{"compound": "AlAgSSe", "space_group": "R3m", "system": "(0001) biaxial strain, ε_∥ = +3%, ε_⊥ = 0", "method": "PBEsol", "remark": "without LO-TO splitting", "top zone-centre optical mode [cm⁻¹]": 494}
{"compound": "ZnCdSrAs₂", "space_group": "P3m1", "system": "(0001)-plane biaxial strain: +2%", "method": "SevenNet-l3i5 (machine-learned potential)", "remark": "without LO-TO splitting", "top zone-centre optical mode [cm⁻¹]": 162}
{"compound": "BaTiO2Te", "space_group": "I4mm", "method": "MACE-MPA-0 (machine-learned potential)", "remark": "without LO-TO splitting", "top zone-centre optical mode [cm⁻¹]": 437}
{"compound": "alpha-NaS", "method": "PET-OMAD-S (machine-learned potential)", "remark": "without LO-TO splitting", "top zone-centre optical mode [cm⁻¹]": 463, "observed": "NaS (P63/mmc): highest zone-centre phonon 450 cm⁻¹ (powder, Raman)"}
{"compound": "Al₆NiCoRu", "space_group": "P3m1", "method": "MACE-MPA-0 (machine-learned potential)", "remark": "without LO-TO splitting", "top zone-centre optical mode [cm⁻¹]": 295}
{"compound": "HfSiO4", "space_group": "P-6m2", "system": "-1.5% biaxial strain in the (0001) plane", "method": "PBEsol", "remark": "without LO-TO splitting", "top zone-centre optical mode [cm⁻¹]": 1183, "observed": "unstrained HfSiO4 (I41/amd): highest zone-centre phonon 1018 cm⁻¹ (Raman spectroscopy)"}
{"compound": "akimotoite (MgSiO3)", "space_group": "R-3", "method": "MACE-MPA-0 (machine-learned potential)", "remark": "without LO-TO splitting", "top zone-centre optical mode [cm⁻¹]": 752, "observed": "highest zone-centre phonon 802 cm⁻¹ (powder, 293 K, Raman spectroscopy)"}
{"compound": "AlTlSb₂", "space_group": "P4̄m2", "method": "LDA", "remark": "without LO-TO splitting", "top zone-centre optical mode [cm⁻¹]": 298}
{"compound": "PtRbCsCl₆", "space_group": "F4̄3m", "system": "at p = 4 GPa", "method": "PBEsol", "remark": "without LO-TO splitting", "top zone-centre optical mode [cm⁻¹]": 354}
{"compound": "Pb2SnTiO6", "space_group": "Amm2", "method": "SevenNet-l3i5 (machine-learned potential)", "remark": "without LO-TO splitting", "top zone-centre optical mode [cm⁻¹]": 814}
{"compound": "InAl2BAs4", "space_group": "P3m1", "method": "PET-OMat-S (machine-learned potential)", "remark": "without LO-TO splitting", "top zone-centre optical mode [cm⁻¹]": 578}
{"compound": "K₂ClBr", "space_group": "C2/m", "system": "+2.25% shear deformation between [100] and [010]", "method": "PBEsol", "remark": "without LO-TO splitting", "top zone-centre optical mode [cm⁻¹]": 151}
{"compound": "HfTiGe₂Si₂", "space_group": "C2", "method": "PET-OMat-S (machine-learned potential)", "remark": "without LO-TO splitting", "top zone-centre optical mode [cm⁻¹]": 348}
{"compound": "CuSe", "space_group": "P4/nmm", "system": "-0.75% [100] uniaxial strain", "method": "PBE+D3(BJ)", "remark": "without LO-TO splitting", "top zone-centre optical mode [cm⁻¹]": 240, "observed": "unstrained CuSe (hexagonal CuSe, P63/mmc): highest zone-centre phonon 262 cm⁻¹ (powder, micro-Raman spectroscopy)"}
{"compound": "C11b CuHf₂", "method": "r2SCAN", "remark": "without LO-TO splitting", "top zone-centre optical mode [cm⁻¹]": 163}
{"compound": "GeSi₇C₈", "space_group": "R3m", "method": "PET-OMat-S (machine-learned potential)", "remark": "without LO-TO splitting", "top zone-centre optical mode [cm⁻¹]": 903}
{"compound": "Cs₂Ge₂Cl₃Br₃", "space_group": "Cm", "method": "PBE", "remark": "without LO-TO splitting", "top zone-centre optical mode [cm⁻¹]": 260}
{"compound": "MoTi₃Si₄", "space_group": "Pmmm", "system": "(010)-plane biaxial strain: -1.5%", "method": "PBEsol", "remark": "without LO-TO splitting", "top zone-centre optical mode [cm⁻¹]": 434}
{"compound": "Li8PbO6", "space_group": "R-3", "method": "PET-OMat-S+D3(BJ) (machine-learned potential)", "remark": "without LO-TO splitting", "top zone-centre optical mode [cm⁻¹]": 639}
{"compound": "GaIn₃Cd₂O₈", "space_group": "R3̄m", "method": "MACE-MPA-0 (machine-learned potential)", "remark": "without LO-TO splitting", "top zone-centre optical mode [cm⁻¹]": 590}
{"compound": "rock-salt TiC", "space_group": "Fm-3m", "method": "MEAM (force field)", "remark": "without LO-TO splitting", "top zone-centre optical mode [cm⁻¹]": 695}
{"compound": "Ti2CN", "space_group": "P4/mmm", "system": "-1.6% uniaxial strain along [100]", "method": "GFN1-xTB (tight binding)", "remark": "without LO-TO splitting", "top zone-centre optical mode [cm⁻¹]": 500}
{"compound": "SiMoN₂F₄", "space_group": "Amm2", "method": "PET-MAD-S 1.6+D3(BJ) (machine-learned potential)", "remark": "without LO-TO splitting", "top zone-centre optical mode [cm⁻¹]": 1235}
{"compound": "GaInSb₂", "space_group": "P3m1", "method": "MACE-MPA-0 (machine-learned potential)", "remark": "without LO-TO splitting", "top zone-centre optical mode [cm⁻¹]": 194}